## Pt2BaP4 [Immm, no. 71]
rMS-RPBEl results
density of states within about 0.2 eV of the Fermi energy: 0.208 states/eV per atom

## RbAlIn2I6 [R3]
r2SCAN meta-GGA results
remark: without LO-TO splitting
highest-frequency Γ mode without LO–TO splitting: 212 cm⁻¹

## Hf2YN3 [I4/mmm, no. 139]
HSE06 hybrid DFT results
bulk modulus B: 242 GPa

## TiO [P-62m]
r2SCAN meta-GGA results
remark: doubtful
basal-plane ρe-ph at 300 K: 23.79 micro-ohm cm
e-ph resistivity at 300 K (I ∥ c): 26.98 micro-ohm cm
electron-phonon coupling strength λ: 0.097
electron mean free path (EMFP) at 300 K: 24.14 nm
expt.: TiO (B1, Fm-3m): resistivity 285 μΩ cm (298 K); TiO (phase not stated): resistivity 170 μΩ cm

## cadmium telluride [P3m1, no. 156]
r2SCAN meta-GGA results
lowest Γ-point phonon frequency excluding acoustic modes (imaginary reported as negative): 12.21 cm⁻¹

## MoZr5 [C2/m, no. 12], biaxially strained by +1.2% in the (001) plane
r2SCAN meta-GGA results
lowest Γ-point phonon frequency excluding acoustic modes (imaginary reported as negative): -37.29 cm⁻¹

## Al2ZnW [I-4m2, no. 119], biaxially strained by -2% in the (001) plane
r2SCAN meta-GGA results
remark: without LO-TO splitting
highest-frequency Γ mode without LO–TO splitting: 398 cm⁻¹

## AuCu [P-3m1, no. 164]
PET-OMAD-S (machine-learned potential) results
average volume per atom: 14.5 Å³/atom
expt.: AuCu (P4/mmm): volume 14.39 Å³/atom (diffraction)